Calculated properties

Cs2Ge2Cl3Br3 (P-4m2), lattice parameters set to Cs2Sn2Cl3Br3 values
functional: HSE06
calculated bandgap: 2.13 eV

GST124 (GeSb2Te4), two-dimensional crystal
functional: HSEsol
calculated bandgap: 0.60 eV

CuPt-ordered InGaP2 (R3m)
functional: HSE06@PBE
calculated bandgap: 1.45 eV
experimental value: band gap = 1.8 eV (CuPt-ordered, 298 K, spontaneously ordered sample, approximate value)

tin nitride (Sn3N4) (I-43d)
functional: PBE
calculated bandgap: 0.24 eV
experimental value: Sn3N4 (γ, spinel, Fd-3m): band gap = 1.55 eV

SiPCl (P1)
functional: GLLB-SC
calculated bandgap: 1.63 eV

K2As2SnS6 (P-3), +0.75% axial strain in the [11-20] direction
functional: HSE03
calculated bandgap: 1.87 eV
experimental value: unstrained K2As2SnS6 (P-3): band gap = 1.89 eV (powder, diffuse reflectance)

Ir2Pd (I4/mmm), -3% axial strain in the [001] direction
functional: PBE
calculated bandgap: 0.00 eV

Sc3Ga2AlN6 (Cm), +0.8% biaxial strain parallel to (100)
functional: AM05
calculated bandgap: 2.35 eV

InGaAl2O6 (R3), at p = 4 GPa
functional: mBJ
calculated bandgap: 4.99 eV

Ti3Pt2NiGe3 (I-4m2), +2.4% biaxial strain parallel to (001)
functional: PBE
calculated bandgap: 0.63 eV

Ti2TaVGe2Si6 (C2), -2% axial strain in the [010] direction
functional: PBEsol
calculated bandgap: 0.00 eV

BaCaTi2O6 (P4/mmm)
functional: LDA
calculated bandgap: 1.77 eV

Sr2SbNbO6 (Amm2)
functional: PBE0
calculated bandgap: 4.60 eV

Al2SiO5 (Pnnm)
functional: HSE06@PBE
calculated bandgap: 6.67 eV
experimental value: band gap = 9.2 eV (andalusite, 300 K, normal-incidence specular reflectance)

Hf2TaS5Se (Cm), +3% biaxial strain parallel to (001)
functional: r2SCAN
calculated bandgap: 0.00 eV

SnSi3 (P-3m1), -1.5% biaxial strain parallel to (10-10)
functional: RPBE
calculated bandgap: 0.00 eV

Pd3Pt2NiSi3 (Pm)
functional: LDA
calculated bandgap: 0.00 eV

silver chromium disulfide (AgCrS2) (R3m)
functional: HSE03
calculated bandgap: 1.52 eV

lead metasilicate (PbSiO3) (Pm-3m)
functional: HSE06
calculated bandgap: 2.84 eV

SiGe (Pm)
functional: HSE06@PBE
calculated bandgap: 0.92 eV
experimental value: Si0.5Ge0.5 (alloy, amorphous): optical gap = 1.43 eV (film, hydrogenated a-Si,Ge:H, about 50 at.% Ge, magnetron sputtered, Tauc plot)

NaLiSiH6 (F-43m), +1% uniaxial strain along [111], other dimensions held
functional: HSE06@PBE
calculated bandgap: 2.48 eV

barium zinc tungstate (Ba2ZnWO6) (Fm-3m)
functional: LDA
calculated bandgap: 3.26 eV

HfSn3S6Se2 (Cm)
functional: PBE
calculated bandgap: 0.36 eV

InGaBi2 (R3m)
functional: RPBE+D3
calculated bandgap: 0.00 eV

CsYCdSe3 (Cmcm), +2.4% shear strain between [010] and [001]
functional: HSE06@PBE
calculated bandgap: 3.07 eV
experimental value: CsYCdSe3 (Cmcm): optical gap = 2.54 eV (for light along the 11.1 Å axis, at an unstated temperature, by optical absorption, on a single crystal)

CO2 (P3221), at 9 GPa
functional: optB88-vdW
calculated bandgap: 6.15 eV

Cu4In3GaO8 (C2/m)
functional: HSE06
calculated bandgap: 1.76 eV

InAlN2 (R-3m), lattice parameters set to ScAlN2 values
functional: PBEsol
calculated bandgap: 2.23 eV
experimental value: Al0.5In0.5N (alloy, wurtzite, P63mc): optical gap = 2.56 eV (film, sputtered on sapphire, degenerate n-type 10^20-10^21 cm-3, Burstein-Moss shifted)

Rb3Cl2Br (P-6m2)
functional: GW (G0W0 from LDA)
calculated bandgap: 6.77 eV

HfPtS2Se2, two-dimensional crystal
functional: r2SCAN
calculated bandgap: 0.84 eV

Al3GaS6 (R3)
functional: PBE0@PBE
calculated bandgap: 3.50 eV

SnGe3C4 (R-3m)
functional: PBE0+D3(BJ)-ATM
calculated bandgap: 1.45 eV